Calculated properties

formula; symmetry; system; observed; theory; remark; result
Cs2CdGe3Se8; P212121; -; -; r²SCAN; -; formation energy -0.76 eV per atom
trippkeite CuAs2O4; -; -; volume = 14.65 Å³/atom (diffraction); RPBE; it relaxed far from the starting structure; volume 22.9 Å³ per atom
Ru; -; -; bulk modulus = 321 GPa; RPBE; -; bulk modulus 297 GPa
ZrSiO4; I41/amd; -; volume = 10.90 Å³/atom (diffraction); MS2; -; volume 10.9 Å³ per atom
cubic TiBr4; -; -; -; HSEsol; -; theoretical least direct gap 4.02 eV
Ni3B; Pnma; -; volume = 9.48 Å³/atom (293 K, diffraction); PBEsol; -; volume 9.1 Å³ per atom
L12 Zr3Al; -; -; -; rev-vdW-DF2; -; bulk modulus 104 GPa
fcc Ca; -; -; C44 = 14 GPa (single crystal); vdW-DF3-opt2; -; "elastic constant C33 22.4 GPa; elastic constant C44 10.9 GPa; elastic constant C66 10.9 GPa"
half-Heusler TiNiSn; -; -; -; r2SCAN+D4; -; formation energy -0.59 eV per atom
hexagonal NbB2; -; -; a = 3.086, c = 3.306 Å (AlB2 type, X-ray diffraction); RPBE; -; "lattice constant a 3.124 Å; lattice constant c 3.341 Å"
TlAsS2; P21/c; -; -; rev-vdW-DF2; -; formation energy -0.30 eV per atom
Ba4Ga4SnSe12; P-421c; -; -; vdW-DF3-opt2; -; formation energy -1.20 eV per atom
rock-salt RbBr; Fm-3m; on the r2SCAN+rVV10 structure; band gap = 7.4 eV (rocksalt); evGW0; -; theoretical least direct gap 7.73 eV
MgIn2S4; Imma; -; MgIn2S4 (Fd-3m): volume = 21.80 Å³/atom (diffraction); PBEsol; -; volume 21.9 Å³ per atom
EuVO4; I41/amd; -; -; PBE; -; spin moment of Eu 6.02 μB
B19 TiPt; Pmma; -; TiPt (Pm-3m): volume = 16.26 Å³/atom (diffraction); OFR2; -; volume 15.2 Å³ per atom
tetragonal V5Si3; -; -; a = 9.428, c = 4.755 Å (tetragonal); PBE+D3; -; "lattice constant a 9.278 Å; lattice constant c 4.657 Å"
CsCl-type GdRh; -; -; -; LAK; -; "spin moment of Gd 7.20 μB; spin moment of Rh 0.73 μB"
monoclinic Li2ZrO3; C2/c; -; -; r²SCAN; -; volume 10.1 Å³ per atom
scheelite-type BaMoO4; I41/a; -; -; AM05; -; "elastic constant C33 78.8 GPa; elastic constant C44 25.6 GPa; elastic constant C66 29.7 GPa"
YNi2B2C; I4/mmm; -; bulk modulus = 200 GPa (298 K, compression under pressure); r²SCAN; -; bulk modulus 195 GPa
chalcocyanite (CuSO4); -; -; cohesive energy = 2385.2 kJ/mol (298 K); r2SCAN+rVV10; -; cohesive energy 4.37 eV per atom
LiNbO3-type LiTaO3; -; -; formation enthalpy = -1416 kJ/mol, or -2.935 eV/atom (rhombohedral, powder, 298 K, oxide melt solution calorimetry with thermochemical cycle); SCAN; -; formation energy -2.94 eV per atom
BiMg2VO6; Pnma; -; -; r2SCAN0; -; static dielectric constant 11.3
MnTiO3-I; -; -; -; HSEsol; the highest of several in any direction; LO phonon at Γ 776 cm⁻¹
Na2Ti3O7; P21/m; r2SCAN-optimized structure; optical gap = 3.7 eV (pristine, undoped, UV-vis diffuse reflectance); LC-ωPBE; -; theoretical band gap 10.29 eV
Ba3Cr2O8; R-3m; -; -; LDA; -; net magnetic moment 0.15 μB per atom
CsCl-type RuAl; -; -; -; r²SCAN; -; net magnetic moment 0.00 μB per atom
CdIn2S4; Fd-3m; -; a = 10.797 Å (spinel); PBE; -; lattice constant a 11.015 Å
NaTl-type LiIn; -; -; -; BLYP; -; formation energy -0.28 eV per atom
TiN; -; -; longitudinal speed of sound = 9.4 km/s (Brillouin scattering), transverse speed of sound = 5.72 km/s (Brillouin scattering), Debye temperature = 650 K; revTPSS; -; "longitudinal speed of sound 10.1 km/s; transverse speed of sound 6.03 km/s; Debye temperature 935 K"
Rb3Ta2AsS11; Cc; -; optical gap = 2.21 eV (powder, electronic absorption spectroscopy); r²SCAN; -; theoretical band gap 2.14 eV